PET-OMat-S (machine-learned potential) predicts that Sn4GeSi7 (space group Cm, no. 8) (-2% uniaxial strain along [010]) has an average volume per atom of 25 Å³ per atom.
LDA predicts that InSe (space group P63/mmc) (started as wurtzite) has an electronic DOS in a window of about ±0.2 eV centered on the Fermi energy of 0.509 states/eV per atom and an average vF of 6.044 10⁵ m/s.
GGA-PBEsol predicts that Al3SbAs2 (space group P3m1) has an incompressibility of 64 GPa.
HSE06@PBE gives Li2TaNbO6 (space group R-3, no. 148) (+0.75% uniaxial strain along [0001]) a calculated electronic band gap of 4.7 eV.
PBE+D3(BJ) gives Pt4SSe4Te3 (space group P3m1, no. 156) (-1.5% biaxial strain in the (0001) plane) a cell parameter a of 3.802 Å, a cell length c of 19.81 Å, a ρ_calc of 10.12 g/cc, an average nearest-neighbor distance of 2.565 Å, a shortest bond length from Te to its first coordination sphere of 2.628 Å and a longest Te–X distance (X = first-shell neighbor) of 2.657 Å.
GGA-PBE predicts that LiV2O4 (space group P21/m, no. 11) has an average volume per atom of 11 Å³ per atom. In the lab, LiV2O4 (Fd-3m) shows a volume of 10.00 Å³/atom (295 K, diffraction).
GGA-PBE gives V2PBr (space group Amm2) (at 2.5 GPa) a ρ_calc of 4.739 g/cc, an average nearest-neighbor distance of 2.391 Å, a shortest bond length from P to its first coordination sphere of 2.328 Å, a longest P–X distance (X = first-shell neighbor) of 2.429 Å and a ΔV/V0 of 3.203 %.
LDA gives tetragonal Mn2Sb (space group P4/nmm) (-2.4% biaxial strain in the (001) plane) a total magnetic moment per atom of 0.0 μ_B/atom. As measured, unstrained Mn2Sb (Cu2Sb (C38) type, P4/nmm) has a saturation moment per atom of 0.624 μB (extrapolated to 0 K, magnetization).
GGA-PBEsol predicts that CaPbSn2O6 (space group Amm2, no. 38) has an average volume per atom of 13 Å³ per atom.
LDA predicts that ZrTaNb4N6 (space group P3m1, no. 156) (at 15 GPa) has an electronic DOS in a window of about ±0.4 eV centered on the Fermi energy of 0.422 states/eV per atom.
rSCAN predicts that SnGeO4 (space group Cmmm, no. 65) has an average volume per atom of 11 Å³ per atom.
PET-OMAD-S (machine-learned potential) predicts that TaNbCN (space group P31m, no. 157) has a second-order elastic constant C44 of 144.0 GPa, a Voigt-Reuss-Hill Poisson ratio ν_VRH of 0.262, a longitudinal wave speed cL in a polycrystal of 6.649 km s⁻¹, a polycrystalline transverse sound velocity of 3.779 km s⁻¹ and a Debye characteristic temperature from elastic data of 563.1 K.
RPBE+D3 gives Cu2O (space group Pn-3m, no. 224) a Voigt-Reuss-Hill Poisson ratio ν_VRH of 0.474, a longitudinal wave speed cL in a polycrystal of 4.275 km s⁻¹, a polycrystalline transverse sound velocity of 0.952 km s⁻¹ and a Debye characteristic temperature from elastic data of 135.8 K. Experiment gives it a Poisson's ratio of 0.453 (Cu2O type, 293 K, Hill average from single-crystal elastic constants, ultrasonic pulse), a longitudinal speed of sound of 4.5 km/s (single crystal) and a Debye temperature of 188 K.
r²SCAN+rVV10 predicts that CaMg9Co2 (space group P6/mmm, no. 191) has an electronic DOS in a window of about ±0.4 eV centered on the Fermi energy of 0.686 states/eV per atom.
PET-OMat-S (machine-learned potential) gives cotunnite (PbCl2) (space group Pnma, no. 62) (+1.5% biaxial strain in the (001) plane) a strain energy per atom of 1.599 meV/atom and a ⟨σ∥⟩ (tension positive) of 0.581 GPa.
SevenNet-l3i5 (machine-learned potential) gives ZrNb5CN5 (space group P3m1, no. 156) (at 8 GPa) an average volume per atom of 11 Å³ per atom.
GGA-PBEsol predicts that Na3MnCPO7 (space group P21/m) (-1.6% uniaxial strain along [010]) has a cell parameter a of 5.157 Å, a b-axis length of 6.630 Å, a cell length c of 9.032 Å, a ρ_calc of 2.999 g/cc, an average nearest-neighbor distance of 1.694 Å and a shortest bond length from Mn to its first coordination sphere of 2.080 Å. In the lab, Na3MnCPO7 (P21/m) shows a = 8.986, b = 6.736, c = 5.16 Å (300 K, powder X-ray diffraction, on the paper's own axes). In the lab, unstrained Na3MnCPO7 (sidorenkite, P21/m) shows a density of 2.9 g/cm³.
r²SCAN predicts that Ba2BiNbO6 (space group P4/mmm, no. 123) (at 16 GPa) has a calculated electronic band gap of 0.0 eV. Measurements on Ba2BiNbO6 (double perovskite, R-3) find a band gap of 2.8 eV (film, 300 K, UV-vis-NIR absorption).
HSE gives CoSO4 (space group Cmcm, no. 63) a calculated electronic band gap of 4.7 eV.
HSE predicts that a freestanding sheet of BiCl3 (-1.6% uniaxial strain in its plane, at right angles to a shortest lattice vector) has an electron affinity χ of 4.2 eV.
r²SCAN predicts that TiSiC2 (space group R3m, no. 160) has a Hill shear modulus of 77.24 GPa, a VRH-averaged elastic modulus E of 204.2 GPa, a second-order elastic constant C11 of 360.4 GPa, a second-order elastic constant C12 of 107.8 GPa and a second-order elastic constant C13 of 99.15 GPa.
HSE06@PBE gives GaAl2Sb3 (space group Imm2, no. 44) (-1% uniaxial strain along [010]) a calculated lowest direct bandgap of 1.305 eV.
RPBE gives a sheet of NbS2 an electronic DOS in a window of about ±0.2 eV centered on the Fermi energy of 0.917 states/eV per atom.
CHGNet 0.3.0 (machine-learned potential) predicts that Ga4Al2N3P3 (space group P3m1, no. 156) (+1% biaxial strain in the (0001) plane) has an average volume per atom of 16 Å³ per atom.